First-principles data

LAK run on NbRuFeIn (F-43m), -1.5% biaxial strain in the (001) plane finished: atomic volume = 16 Å³ per atom
HSE06 hybrid DFT run on Ca5MgTe5S (Cm) finished: theoretical smallest direct gap = 2.900 eV, hole effective mass m_h* harmonically averaged over directions = 0.412 m_0
rev-vdW-DF2 run on NbSiSe (P4/nmm), -0.8% isotropic strain within the (001) plane finished: electronic density of states near the Fermi level (within about 0.2 eV) = 0.450 states/eV per atom, E_strain = 1.951 meV atom⁻¹, mean biaxial stress (tension positive) = -2.102 GPa
optB88-vdW run on bismuth dioxide (P4_2/mnm), initial structure: Imma finished: electronic density of states near the Fermi level (within about 0.4 eV) = 0.385 states/eV per atom, E − E_rutile = -0.35 meV atom⁻¹
PET-OMAD-S (machine-learned potential) run on SrPt2PbGe (P4/nmm) (remark: without LO-TO splitting) finished: top zone-centre optical mode = 237 cm-1
r2SCAN meta-GGA run on Cd2Hg4Se3Te3 (P3m1) finished: bulk modulus K = 44 GPa
r2SCAN+rVV10 run on PtSe5SF2 (P1) (remark: doubtful: two programs disagree under rev-vdW-DF2) finished: cell length a = 4.289 angstrom
SCAN+rVV10 run on trigonal Se (P3121), +4.5% shear strain between [11-20] and [0001] (remark: doubtful: it relaxed to a cell whose proportions differ from the given one's by over 8%) finished: theoretical smallest direct gap = 1.161 eV; vs observed: unstrained Se (P3221): smallest direct gap = 1.95 eV (at an unstated temperature)
r2SCAN+rVV10 run on LaCoRhPt3 (Imma) (remark: not the ground state) finished: electronic density of states near the Fermi level (within about 0.4 eV) = 0.759 states/eV per atom, electron spin polarization in an energy window around E_F = -18.68 %, maximum atom-resolved spin moment = 2.172 μB
HSE06 hybrid DFT run on Ca5Pb4Al (P4/mmm), under 0.5 GPa pressure finished: electronic density of states near the Fermi level (within about 0.2 eV) = 0.323 states/eV per atom
DFT (PBEsol) run on Na3CaYTe4 (P-43m) finished: density ρ = 3.492 g cm⁻³, average nearest-neighbor distance = 2.995 angstrom, cell length a = 6.958 angstrom, mean Te-site bond distance (CN = 5) = 3.024 angstrom
BLYP+D3(BJ) run on Cd4SSe3 (Pmm2) finished: atomic volume = 27 Å³ per atom
r2SCAN meta-GGA run on Zr3AlN (Cmcm), uniaxial strain ∥ [010]: +3%, transverse dimensions constant finished: theoretical energy gap = 0.0 eV
HSE06 hybrid DFT run on Ru2Co3PtAl6 (P4/mmm) finished: theoretical energy gap = 0.0 eV
PET-OMat-S+D3(BJ) (machine-learned potential) run on LaZnGeI (R-3m), under biaxial strain of +3.6% in the (0001) plane, other dimensions fixed finished: E_strain = 21.74 meV atom⁻¹, mean biaxial stress (tension positive) = 3.131 GPa
DFT (PBEsol) run on Cr2TaNbC4 (R3m), R3m-ordered, unlike-pair fraction 30% finished: atomic volume = 10 Å³ per atom
r2SCAN meta-GGA run on silicon (C2/m), under biaxial strain of +3.6% in the (010) plane, other dimensions fixed (remark: without LO-TO splitting) finished: top zone-centre optical mode = 498 cm-1; vs observed: unstrained Si (Fd-3m): highest zone-centre phonon = 520 cm⁻¹ (Raman scattering)
DFT (PBEsol) run on ZnSc2GeN4 (I-42m), at the lattice parameters of ZnGa2GeN4 finished: bulk modulus K = 253 GPa
DFT (PBEsol) run on NiCoAl4 (P3m1) finished: net magnetic moment μ = 0.1 μB/atom
PET-OMat-S (machine-learned potential) run on MnP-type ruthenium monophosphide, under 8 GPa pressure finished: atomic volume = 13 Å³ per atom
rev-vdW-DF2 run on aluminum monoselenide, sheet finished: minimum optical phonon frequency ω_min at the Γ point (imaginary modes negative) = 60.41 cm-1
DFT (PBEsol) run on ZrCo2Al (Pm-3m) finished: electronic density of states near the Fermi level (within about 0.4 eV) = 0.747 states/eV per atom, electron spin polarization in an energy window around E_F = 7.85 %, maximum atom-resolved spin moment = 0.512 μB, energy per atom referenced to the Fm-3m atomic arrangement = 108.1 meV atom⁻¹, G_Hill = 58.04 GPa, E_Hill = 155.0 GPa
rVV10 run on C16H8F6O6S2 (P-1) (remark: doubtful) finished: hole effective mass m_h* harmonically averaged over directions = 3.024 m_0
v2-sregTM run on SrPbHfNbO6 (P4/nmm) finished: electronic density of states near the Fermi level (within about 0.4 eV) = 0.357 states/eV per atom